Computed values

## monoclinic ordered In0.25Al0.75P0.5Sb0.25As0.25 (Cm)
PBE0 results
atomic volume: 24 Å³ per atom

## monoclinic CoCu2Ni (C2/m)
MACE-MPA-0 (machine-learned potential) results
atomic volume: 11 Å³ per atom

## tetragonal BaNiSn3 (I4mm)
AM05 results
atomic volume: 25 Å³ per atom

## tetragonal BaMg2AgAu (I4mm)
r²SCAN results
atomic volume: 26 Å³ per atom

## HfTiSe6 (Pm)
r2SCAN+D3(BJ) results
atomic volume: 23 Å³ per atom

## 2H-CrS2
r2SCAN+D3(BJ) results
atomic volume: 16 Å³ per atom

## cubic IrPdCuAl (F-43m), -0.5% uniaxial strain along [110]
PBEsol results
atomic volume: 13 Å³ per atom

## triclinic ordered ZnSn0.5Si0.5Sb0.5As1.5 (P1)
HISS+SOC results
atomic volume: 25 Å³ per atom

## WTaRuNi (Pmmm)
AM05 results
atomic volume: 14 Å³ per atom

## monoclinic ordered FrCs1.5Rb0.5H3 (Cm)
r²SCAN results
atomic volume: 32 Å³ per atom

## RbHgAuS2 (Cmme)
PBEsol results
atomic volume: 27 Å³ per atom

## cubic Fe7Co (Im-3m)
PBEsol results
atomic volume: 11 Å³ per atom

## La2OTeS (Ima2)
PBEsol results
atomic volume: 25 Å³ per atom

## trigonal TiMoSi2C4 (P3m1), at 16 GPa
PBEsol results
atomic volume: 11 Å³ per atom

## C15 TaV2 (Fd-3m)
LDA results
atomic volume: 14 Å³ per atom
experiment: volume 15.29 Å³/atom (diffraction)

## orthorhombic Sc5InN6 (Pmmm)
r²SCAN results
atomic volume: 12 Å³ per atom

## Pt2Cd (P-3m1)
HSE12 results
atomic volume: 16 Å³ per atom

## orthorhombic ordered SrRu2GeAs0.5P0.5 (Amm2), +1% biaxial strain in the (100) plane
AM05 results
atomic volume: 19 Å³ per atom

## cubic MoCu3 (Fm-3m)
EAM (force field) results
atomic volume: 14 Å³ per atom

## cubic MgSc2O4 (Fd-3m)
PET-MAD-S 1.6 (machine-learned potential) results
atomic volume: 12 Å³ per atom

## trigonal ordered Mg0.25Cd0.75S0.75Se0.25 (P3m1), at 2 GPa
r²SCAN results
atomic volume: 25 Å³ per atom

## trigonal ordered Sn0.25Ge1.75Pb (P3m1)
PBEsol results
atomic volume: 29 Å³ per atom

## rhombohedral KSrSCl (R3m)
PET-OMat-S (machine-learned potential) results
atomic volume: 31 Å³ per atom

## hexagonal ZrTe (P-6m2), +2.4% biaxial strain in the (10-10) plane
PET-OMat-S (machine-learned potential) results
atomic volume: 25 Å³ per atom
experiment: unstrained ZrTe (P-6m2): volume 23.68 Å³/atom (diffraction)

## tetragonal Mg2TaIn (P4/mmm)
PET-OMat-S (machine-learned potential) results
atomic volume: 20 Å³ per atom

## Mg2SSe (P-4m2), -2.4% uniaxial strain along [001]
r²SCAN results
atomic volume: 24 Å³ per atom

## Mg2BeZn3Te6 (P3m1)
PET-OMat-S (machine-learned potential) results
atomic volume: 30 Å³ per atom

## L12 NbZn3 (Pm-3m)
LDA results
atomic volume: 14 Å³ per atom
experiment: volume 15.22 Å³/atom (diffraction)

## hexagonal AuAg (P-6m2)
PBEsol results
atomic volume: 21 Å³ per atom

## tetragonal ordered Cd0.75Mg0.25Se (I-42m)
r²SCAN results
atomic volume: 28 Å³ per atom

## antiperovskite Co4N
PBEsol results
atomic volume: 10 Å³ per atom

## tetragonal Tl2TeCl2Br4 (I4/m)
revPBE0 results
atomic volume: 37 Å³ per atom